First-principles data

1. Ba₂ZrTaO₆ (Fm3̄m): HSE06 bulk modulus K 179 GPa
2. VCrO₂ (R3̄m), spin spiral, turn angle 120°: PBEsol magnetic moment 0.00 μB/atom
3. Na2AgP (Cmcm): r2SCAN ΔHf -0.44 eV per atom
4. HfGeO₄ (hafnium germanate) (P4̄m2): PET-OMat-S (machine-learned potential) mean atomic volume 10.9 Å^3/atom; vs experiment: HfGeO4 (I41/a): volume 10.34 Å³/atom (diffraction)